DFT results

According to r2SCAN, tetragonal HgAgCuSiS4 [#82] has a volume of 20.7 Å³ per atom.

According to PBEsol, tetragonal PbGe4SiN8 [#82] has a volume of 11.9 Å³ per atom.

According to LDA, Rb2NaP [P63/mmc] has an elastic constant C33 of 27.03 GPa, an elastic constant C44 of 11.22 GPa, a Poisson's ratio (Hill average) of 0.256, a longitudinal speed of sound in a polycrystal of 3.358 km/s, a transverse speed of sound in a polycrystal of 1.924 km/s and an elastic Debye temperature of 202.6 K.

According to PET-OMat-S (machine-learned potential), monoclinic Sc4GeAsTe2 [#10] has a formation energy of -1.18 eV per atom.

According to r2SCAN, Ba2HfTaO6 [P4/mmm] (-1% biaxial strain in the (110) plane) has a lattice constant a of 5.829 Å, a lattice constant c of 4.089 Å, a density of 8.727 g/cm³, a mean distance to the nearest neighbour of 2.205 Å, a shortest distance from O to its first shell of neighbours of 2.012 Å and a longest distance from O to its first shell of neighbours of 2.105 Å.

According to r2SCAN, monoclinic Li3POSe3 [#8] has a formation energy of -1.28 eV per atom.

According to HSE06+D3, monoclinic C3H9ClSn [#11] has a lattice constant a of 6.251 Å, a lattice constant b of 7.868 Å, a lattice constant c of 6.893 Å, a density of 1.952 g/cm³, a mean distance to the nearest neighbour of 1.258 Å and a β of the conventional cell of 90.57 °.

According to PBEsol, NaLiGeTeO6 [R3] (-1% biaxial strain in the (0001) plane) has a theoretical smallest direct gap of 3.392 eV.

According to r2SCAN, orthorhombic VGaSe4 [#30] (remark: doubtful: the average over energy may be far from the value at the Fermi level itself, and can even change the other way) has a density of states within about 0.4 eV of the Fermi level of 0.535 states/eV per atom.

At the r2SCAN level, LiScPdNi [F-43m] shows a formation energy of -0.44 eV per atom.

At the r2SCAN level, orthorhombic Ir4SiGe [#31] shows a density of 17.37 g/cm³, a mean distance to the nearest neighbour of 2.453 Å, a lattice constant a of 4.024 Å, a lattice constant b of 5.344 Å, a lattice constant c of 7.732 Å and a mean distance from the Ir site to its 13 nearest neighbours of 2.762 Å.

At the PBEsol level, gamma-AlTi [#123] (+1.5% [110] uniaxial strain) shows a volume of 15.8 Å³ per atom.

At the PBEsol level, cubic SnNb3 (biaxially strained by +2% in the (001) plane) shows a volume of 18.5 Å³ per atom. As measured, unstrained SnNb3 (Pm-3n) has a volume of 18.49 Å³/atom (diffraction).

At the PET-OMat-S (machine-learned potential) level, orthorhombic Nb5TaC6 [#38] shows a volume of 11.7 Å³ per atom.

At the HSE06 level, cubic BiAuAs [#198] shows a Poisson's ratio (Hill average) of 0.366, a longitudinal speed of sound in a polycrystal of 3.250 km/s, a transverse speed of sound in a polycrystal of 1.493 km/s and an elastic Debye temperature of 174.1 K.

According to MEAM (force field), tetragonal Pd7Mo [#139] (biaxially strained by -1.5% in the (100) plane) has an energy relative to the unstrained cell of 3.664 meV/atom and a mean in-plane stress, positive in tension of -2.760 GPa.

According to r2SCAN+D3(BJ), triclinic C10H4O2Se4 [#2] (cell parameters taken from C10H4O2S4) has a theoretical smallest direct gap of 0.467 eV.

According to HSE06, MgCd6S7 [R3m] (+1.5% biaxial strain in the (0001) plane, other dimensions held) has a mean distance to the nearest neighbour of 2.551 Å, a shortest distance from Cd to its first shell of neighbours of 2.568 Å and a longest distance from Cd to its first shell of neighbours of 2.576 Å.

At the LDA level, tetragonal Ir6CrTi [#123] shows a formation energy of -0.46 eV per atom.

According to HSE06, tetragonal Ta2PbO6 [#123] has a bulk modulus of 225 GPa.

At the HSE06 level, orthorhombic Cu6Co3TiZr2 [#69] shows a volume of 13.0 Å³ per atom.

At the GW (G0W0@r2SCAN) level, rhombohedral Zn4MgSSe4 [#160] (biaxially strained by +0.75% in the (10-10) plane) shows a theoretical smallest direct gap of 2.758 eV.

According to MACE-MPA-0 (machine-learned potential), In4Al2N5P [P3m1] (remark: doubtful: it includes the strain energy of another functional's geometry) has a formation energy of -0.30 eV per atom.

At the EAM (force field) level, rhombohedral MoTa4 [#166] shows a shear modulus (Hill average) of 77.66 GPa, a Young's modulus (Hill average) of 206.6 GPa, an elastic constant C11 of 314.7 GPa, an elastic constant C12 of 153.7 GPa, an elastic constant C13 of 140.0 GPa and an elastic constant C33 of 330.7 GPa.

According to PET-OMAD-S+D3(BJ) (machine-learned potential), AlAsSiS [P3m1] (remark: doubtful: it relaxed to a cell whose proportions differ from the given one's by over 8%) has a shear modulus (Hill average) of 25.08 GPa, a Young's modulus (Hill average) of 62.38 GPa, an elastic constant C11 of 122.8 GPa, an elastic constant C12 of 27.17 GPa, an elastic constant C13 of 20.66 GPa and an elastic constant C33 of 38.88 GPa.

At the r2SCAN level, CaTiSeO6 [P-31m] shows a volume of 12.6 Å³ per atom.

According to PBEsol, hexagonal CrTiB4 [#191] has a density of states within about 0.4 eV of the Fermi level of 0.499 states/eV per atom.

At the PBEsol level, orthorhombic Zn2Be2STe3 [#25] (at p = 0.5 GPa) shows an onset of strong absorption (10 per μm) of 2.822 eV, a reflectance at 589 nm of 28.23 %, a refractive index at 589 nm of 3.265, an extinction coefficient at 589 nm of 0.075, a refractive index at 193 nm of 1.654 and an extinction coefficient at 193 nm of 2.686.

At the r2SCAN level, Zr2PtNiSi4 [Cmc21] (Cmc21 order with 50% unlike pairs) shows a volume of 15.8 Å³ per atom.

According to HSE06, tetragonal Al4Co2RhRu [#139] (biaxially strained by -0.75% in the (001) plane) has a theoretical band gap of 0.00 eV.

According to PBEsol+SOC, rhombohedral Mo3Se4 [#166] (remark: not the ground state; doubtful: a missing or small moment may come from starting with too little spin, or none) has a net magnetic moment of 0.23 μB per atom.

At the PBEsol level, rhombohedral Lu6TeO12 [#148] (cell parameters taken from Sc6TeO12) shows a hole mass (harmonic mean over directions) of 2.182 m_e.